Task: estimate the BLYP result for AgInAsCl in P3m1.
Answer: mean atomic volume 31.3 Å^3/atom

Task: estimate the HSEsol result for monoclinic palladium diphosphide in C2/c.
Answer: calculated VBM–CBM gap 0.90 eV
Experiment gives PdP2 (C2/c) a band gap of 0.65 eV.

Task: estimate the PBE result for B1 magnesium selenide (-0.75% uniaxial strain along [110]).
Answer: static εr 19.4

Q: What does PBE+U give for AgMn3F10 in Fddd?
A: The net magnetization is 0.86 μB per atom.

Q: What does HSE06@PBE give for monoclinic indium aluminum oxide InAlO3 in C2/m?
A: The calculated VBM–CBM gap is 3.58 eV.

Q: What does GW (G₀W₀@PBE) give for orthorhombic Al2 As1 Sb1 in Pmn2_1 (-3% uniaxial strain along [010])?
A: The calculated minimum direct energy gap is 1.441 eV.

Q: What does PBEsol give for B3Al2P3As2 in Imm2?
A: The crystal density is 3.497 g/cm³, the mean nearest-neighbor separation is 2.104 Å, the lattice parameter a is 3.459 Å, the unit-cell parameter b is 3.492 Å, the unit-cell parameter c is 25.88 Å and the average distance from the B site to its 4 nearest neighbors is 2.061 Å.

Task: estimate the SevenNet-l3i5 (machine-learned potential) result for ScYAl2O6 in P-3m1 (+1.6% biaxial strain in the (11-20) plane).
Answer: energy relative to the unstrained structure 4.935 meV/atom and average in-plane stress (tensile positive) 4.379 GPa

Q: What does PBEsol give for tetragonal lanthanum tungsten oxide La2WO6 in I-42m (+1% biaxial strain in the (001) plane)?
A: The energy relative to the unstrained structure is 1.064 meV/atom and the average in-plane stress (tensile positive) is 1.176 GPa.

Q: What does PET-OMAD-S (machine-learned potential) give for Ge3Si in P-3m1 (+0.8% uniaxial strain along [0001]) (remark: without LO-TO splitting)?
A: The highest optical phonon frequency at Γ is 386 cm^-1.

Q: What does PBE+D3(BJ) give for 1T-hafnium(IV) sulfide in P-3m1 (+2% uniaxial strain along [1-100])?
A: The static εr is 30.4.
Measurements on unstrained HfS2 (P-3m1) find a static permittivity of 23.1 (in the basal plane, infrared reflectivity).

Q: What does HSE06@PBE give for BAl3As4 in P-43m?
A: The calculated VBM–CBM gap is 1.25 eV.

Task: estimate the rSCAN result for monoclinic lithium nickel hafnium sulfide Li2NiHfS4 in P2/m.
Answer: calculated minimum direct energy gap 0.329 eV

Q: What does LDA give for MoReTe4 in Cm (+0.75% shear strain between [010] and [100])?
A: The density of states N(E) averaged over approximately EF ± 0.2 eV is 0.444 states/eV per atom.

Q: What does vdW-DF-C09 give for cubic Mg-Ag-In compound MgAg2In in Fm-3m (on the lattice of MgAg2Cd)?
A: The compression modulus is 96 GPa.

Q: What does PBEsol give for monoclinic aluminum gallium sulfide AlGaS3 in C2/m?
A: The crystal density is 3.362 g/cm³, the mean nearest-neighbor separation is 2.284 Å, the lattice parameter a is 15.51 Å, the unit-cell parameter b is 3.616 Å, the unit-cell parameter c is 6.963 Å and the lattice parameter β (conventional cell) is 102.7 degrees.

Q: What does r2SCAN give for AlSb in F-43m?
A: The calculated minimum direct energy gap is 2.072 eV.
As measured, AlSb (F-43m) has a smallest direct gap of 2.3 eV.

Task: estimate the PET-OMAD-S (machine-learned potential) result for hexagonal zirconium titanium silicide Zr3Ti2Si3 in P6_3/mcm.
Answer: ΔHf -0.91 eV per atom

Task: estimate the PBEsol result for orthorhombic vanadium tungsten nitride VWN2 in Pmn2_1 (+4.5% biaxial strain in the (001) plane, other dimensions held).
Answer: density of states N(E) averaged over approximately EF ± 0.2 eV 0.710 states/eV per atom, energy relative to the unstrained structure 66.60 meV/atom and average in-plane stress (tensile positive) 19.53 GPa

Task: estimate the PBE result for hexagonal Ta-W-Co compound TaWCo6 in P-6m2 (no spin).
Answer: density of states N(E) averaged over approximately EF ± 0.2 eV 0.999 states/eV per atom and energy relative to the ferromagnetically initialized state 0.09 meV per Co atom

Q: What does PBEsol give for hexagonal indium gallium aluminum sulfide In2GaAlS6 in P-6m2 (at 1.5 GPa)?
A: The calculated VBM–CBM gap is 0.44 eV.

Q: What does PET-OMat-S (machine-learned potential) give for monoclinic ruthenium cobalt iridium silicide RuCoIr2Si8 in P2/m?
A: The mean atomic volume is 14.9 Å^3/atom.

Task: estimate the PBE0@PBE result for orthorhombic dibarium silicate.
Answer: calculated VBM–CBM gap 7.40 eV

Q: What does SCAN give for monoclinic Ge4 Pb1 Sn1 in P2_1 (remark: doubtful: it includes the strain energy of another functional's geometry)?
A: The ΔHf is 0.10 eV per atom.

Task: estimate the PBEsol result for a 2D sheet of plumbous oxide (+0.5% uniaxial strain along a shortest lattice vector).
Answer: ionization potential (IP) 4.84 eV

Q: What does HSE06@PBE give for a sheet of SnSe2?
A: The conduction band minimum below the vacuum level is 5.09 eV.

Q: What does rSCAN give for tetragonal hafnium germanide Hf3Ge2 in P4/mbm (remark: doubtful: it includes the strain energy of another functional's geometry)?
A: The ΔHf is -0.77 eV per atom.

Q: What does PBEsol give for SrFBr in P63/mmc?
A: The ΔHf is -3.13 eV per atom.

Q: What does PBEsol+SOC give for orthorhombic Al2 S1 Se1 in Pmn2_1?
A: The calculated VBM–CBM gap is 1.63 eV.

Q: What does PET-MAD-S 1.6 (machine-learned potential) give for 4H-GeC in P63mc?
A: The mean atomic volume is 11.9 Å^3/atom.

Task: estimate the PBE result for cubic calcium disilicide in P4_132.
Answer: mean atomic volume 21.6 Å^3/atom
Experimentally, CaSi2 (P-3m1) has a volume of 22.25 Å³/atom (diffraction).

Q: What does LDA+U give for rhombohedral lanthanum bismuth chromium oxide LaBiCr2O6 in R3 (at 5 GPa)?
A: The largest on-site spin moment is 2.818 Bohr magnetons.